First-principles data

formula & symmetry & case & theory & remark & result & measured \\
\hline
hexagonal Au$_2$YMg & P6$_3$/mmc, hexagonal & - & DFT-LDA & - & density of states within about 0.4 eV of the Fermi level 0.537 states/eV per atom & - \\
Cd2Zn4SeTe5 & P1 & B substituting for Zn (site 1 of 4), 1 in 8 & mBEEF & - & computed widest gap near the Fermi level 0.851 eV; computed gap between filled and empty levels 0.000 eV & - \\
YNiCuSi2 & I-4m2 & neutral Cu-on-Ni antisite, 25-atom cell & DFT-LDA & - & density of states within about 0.4 eV of the Fermi level 0.363 states/eV per atom & - \\
CdHg2SSe2 & Cmc21 & - & Stillinger-Weber (force field) & - & shear modulus (Hill average) 24.61 GPa; Young's modulus (Hill average) 64.40 GPa; Poisson's ratio (Hill average) 0.308; longitudinal speed of sound in a polycrystal 3.507 km/s; transverse speed of sound in a polycrystal 1.846 km/s; elastic Debye temperature 204.9 K & - \\
orthorhombic Al$_5$Pt$_2$Ta & Fmmm, orthorhombic & - & HSE06 hybrid DFT & - & density of states within about 0.4 eV of the Fermi level 0.258 states/eV per atom & - \\
tetragonal Zn$_2$CdSSe$_2$ & I$\bar{4}$m2, tetragonal & (100) slab, slab thickness = 6.0 Å & GGA-PBEsol & - & electron affinity 3.9 eV & - \\
orthorhombic WSSe & Pnma, orthorhombic & sheet, thickness 1 layer & HSE06+D3(BJ) & - & computed smallest direct gap 2.177 eV; hole mass (harmonic mean over directions) 0.377 m_e & WSSe (alloy, P63/mmc): optical gap 1.77 eV (1 layer, micro-photoluminescence peak) \\
trigonal Li$_2$H$_6$PtO$_6$ & P$\bar{3}$, trigonal & sheet, thickness of 2 layers & HSEsol & - & ionization energy 5.6 eV & - \\
monoclinic Mo$_5$V$_4$ & C2/m, monoclinic & (110) slab, slab thickness = 14.9 Å & HSE06 hybrid DFT & - & density of states within about 0.2 eV of the Fermi level 0.618 states/eV per atom & - \\
trigonal Ni$_3$Sr$_2$ & P$\bar{3}$m1, trigonal & (10$\bar{1}$0) slab, slab thickness = 10.5 Å & HSE03 & doubtful: it includes the strain energy of another functional's geometry & surface energy 1.0 J/m2 & - \\
monoclinic ordered Cd$_{0.4}$Hg$_{0.2}$Zn$_{0.4}$Te & Cm, monoclinic & neutral vacant Cd site (Va$_{Cd}$) (site 2 of 2), pure-element reservoirs, 30-atom supercell & GGA-PBEsol & doubtful: it relaxed to a cell whose proportions differ from the given one's by over 8% & formation energy 1.9 eV & - \\
hexagonal Ga$_2$PdPtZr$_2$ & P$\bar{6}$m2, hexagonal & neutral Pt antisite on the Zr site (Pt$_{Zr}$), pure-element reservoirs, 36-atom supercell & r²SCAN+SOC & doubtful: it includes the strain energy of another functional's geometry & formation energy 1.1 eV & - \\
monoclinic Zn$_2$Mg$_3$CdO$_6$ & Cm, monoclinic & - & MACE-MPA-0+D3(BJ) (machine-learned potential) & - & shear modulus (Hill average) 35.05 GPa; Young's modulus (Hill average) 95.83 GPa; highest zone-centre vibration of the computed cell 582.7 cm⁻¹; energy of mixing from CdZn5O6 and CdMg5O6 in the Cm structure -5.288 meV/atom; Poisson's ratio (Hill average) 0.367; longitudinal speed of sound in a polycrystal 6.082 km/s & - \\
tetragonal Zn$_2$SnCdTe$_4$ & I$\bar{4}$, tetragonal & - & DFT-LDA & - & mean electron effective mass 0.24 m_e & - \\
tetragonal In$_4$Pd$_3$Ir & P4/mmm, tetragonal & neutral Pd antisite on the In site (Pd$_{In}$) (next to 6 In, 4 Ir and 4 Pd), periodic cell with 32 atoms & GGA-PBEsol & - & density of states within about 0.4 eV of the Fermi level 0.378 states/eV per atom & - \\
orthorhombic ordered Sr$_2$Al$_{2.5}$Ga$_{0.5}$ & Amm2, orthorhombic & - & GGA-PBEsol & - & transverse speed of sound in a polycrystal 2.693 km/s; elastic Debye temperature 289.5 K & - \\
Ta10Ge5Si & I422 & Ga substituting for Ge (9-fold site), 5% Ga & GGA-PBEsol & - & density of states within about 0.4 eV of the Fermi level 0.377 states/eV per atom & - \\
tetragonal MnMoV$_2$ & P4/mmm, tetragonal & - & r2SCAN meta-GGA & - & lattice constant a 4.186 Å; lattice constant c 2.974 Å & - \\
monoclinic Cu$_2$MgSiSe$_3$Te & Cm, monoclinic & (010) slab, slab thickness = 12.2 Å & PET-OMat-S (machine-learned potential) & - & surface energy 0.4 J/m2 & - \\
hexagonal CuY$_3$SiSe$_7$ & P6$_3$, hexagonal & I on the Se site (I$_{Se}$) (site 2 of 3), sublattice concentration 1/14 & r2SCAN meta-GGA & doubtful & net spin moment of the cell 0.376 μB; largest spin moment on one atom 0.071 μB & - \\
rhombohedral Al$_3$NiTa$_2$ & R$\bar{3}$m, rhombohedral & Cu on the Ni site (Cu$_{Ni}$), sublattice concentration 1/4 & TASK & - & density of states within about 0.4 eV of the Fermi level 0.415 states/eV per atom & - \\
GaI2 & C2/m & Zn substituting for Ga, 1 in 8 & r²SCAN+D3(BJ) & doubtful: it includes the strain energy of another functional's geometry & substitution energy 0.8 eV & - \\
tetragonal Ni$_8$RhIrW$_2$ & P$\bar{4}$m2, tetragonal & - & MACE-MPA-0 (machine-learned potential) & - & volume 12 Å³/atom & - \\
BaSrAgSbO6 & I-4, No. 82 & - & DD-r²SCANH & - & computed band gap 2.1 eV & - \\